{"formula": "Co5Fe4Ge3O16", "sg": "C2", "xc": "r²SCAN", "ρ_calc [g/cm3]": 5.67, "cohesive energy of the solid [eV atom⁻¹]": 5.04}
{"formula": "Na2MnBr4", "sg": "Cmmm", "xc": "r²SCAN+U+rVV10", "magnetic moment [Bohr magnetons per atom]": 0.00}
{"formula": "AlB2-type niobium diboride", "expt.": "density = 7 g/cm³ (ε, hexagonal, theoretical density from lattice), cohesive energy = 7.05 eV per atom (hexagonal, atomization energy from thermochemical data at 298 K)", "xc": "GGA-PBE", "ρ_calc [g/cm3]": 6.83, "cohesive energy of the solid [eV atom⁻¹]": 7.23, "DOS(EF) [per eV per atom]": 0.35}
{"formula": "titanium trichloride", "sg": "Pnnm", "xc": "GGA-PBE", "maximum local moment m_max [Bohr magnetons]": 0.81, "saturation magnetization [T]": 0.12, "magnitude of the spin polarization at the Fermi level [%]": 100, "energy of the lowest non-ferromagnetic order relative to the ferromagnetic state [meV per magnetic atom]": 8}
{"formula": "BaSrTiO4", "sg": "P21", "xc": "r²SCAN", "ρ_calc [g/cm3]": 4.18, "formation energy with respect to competing phases [meV/atom]": 85, "cohesive energy of the solid [eV atom⁻¹]": 6.07}
{"formula": "Y2OS2", "sg": "P21/c", "expt.": "volume = 19.20 Å³/atom (293 K, diffraction)", "xc": "r²SCAN", "volume [Å³ per atom]": 19.3}
{"formula": "NaSnS2", "sg": "R-3m", "xc": "r²SCAN", "shear modulus G [GPa]": 26, "Young's modulus (Y) [GPa]": 66}
{"formula": "CsAl(SeO3)2", "sg": "P63mc", "xc": "GGA-PBE", "calculated VBM–CBM gap [eV]": 4.30}
{"formula": "Mn2CrCl6", "sg": "C2/m", "xc": "r²SCAN+U", "remark": "the magnetic order is undecided", "magnetic moment [Bohr magnetons per atom]": 0.00}
{"formula": "Mg3Ta6O11", "sg": "P-3m1", "case": "spin-restricted", "xc": "r²SCAN", "calculated direct gap Eg^dir [eV]": 1.65}
{"formula": "AgCoP2Se6", "sg": "P-31c", "case": "start: r²SCAN", "xc": "GW (G₀W₀@r²SCAN)", "calculated VBM–CBM gap [eV]": 0.98}
{"formula": "IrSbSe", "sg": "Pca21", "xc": "r²SCAN+rVV10", "calculated VBM–CBM gap [eV]": 1.09}